At the PBEsol level, monoclinic Ti6TaVC4 [No. 8] shows a density of electronic states g(E) within roughly 0.4 eV on either side of the Fermi level of 0.649 states/eV per atom. According to PBEsol, tetragonal Sr2TiRuO6 [No. 123] has an E_form of -2.61 eV per atom. According to rSCAN, ZnSn2GeO4 [Cm] (+2.4% biaxial strain in the (100) plane, other dimensions held) has a computed bandgap energy of 1.54 eV. According to PBEsol, trigonal NiCu7In4 [No. 164] (at 4 GPa) has a density of electronic states g(E) within roughly 0.4 eV on either side of the Fermi level of 0.257 states/eV per atom. According to PBE0, tetragonal CdIn2Se4 [No. 111] (-3.6% uniaxial strain along [100], other dimensions held) has a computed bandgap energy of 2.50 eV. As measured, unstrained CdIn2Se4 (P-42m) has a band gap of 1.55 eV (photocurrent spectral response in a photoelectrochemical cell). At the PBE+D3(BJ) level, hexagonal TaMo3S8 [No. 187] (-1% biaxial strain in the (0001) plane) shows a volume per atom of 17.4 Å³ per atom. At the r²SCAN level, HfZr2N3 [P-3m1] (+2.4% uniaxial strain along [11-20]) shows a length of lattice vector a of 3.230 angstrom, a lattice constant c of 15.73 angstrom, a mass density of 9.285 g/cm3, a mean NN distance of 2.259 angstrom, a shortest bond length from Hf to its first coordination sphere of 2.230 angstrom and a longest Hf bond length in the first coordination shell of 2.265 angstrom. At the HSE06+D3(BJ) level, 15R-SiC shows a computed bandgap energy of 2.90 eV. In the lab, SiC (R3m) shows a band gap of 3.0 eV (15R, indirect). According to PBE, monoclinic YGaAlN3 [No. 8] (-0.75% uniaxial strain along [001]) has a volume per atom of 13.1 Å³ per atom. At the PBE0@PBE level, Zn2In2O5 [P63/mmc] (+1% biaxial strain in the (0001) plane) shows a computed bandgap energy of 3.12 eV. Measurements on Zn2In2O5 (phase not stated) find a band gap of 2.9 eV (3.6e+20 carriers per cm³). At the HSE06 level, orthorhombic AlTaO4 [No. 65] shows a computed smallest direct gap of 3.365 eV. According to PBE, monoclinic GeSn2N4 [No. 11] (remark: doubtful) has a hole effective mass (harmonic mean over directions) of 5.637 mₑ.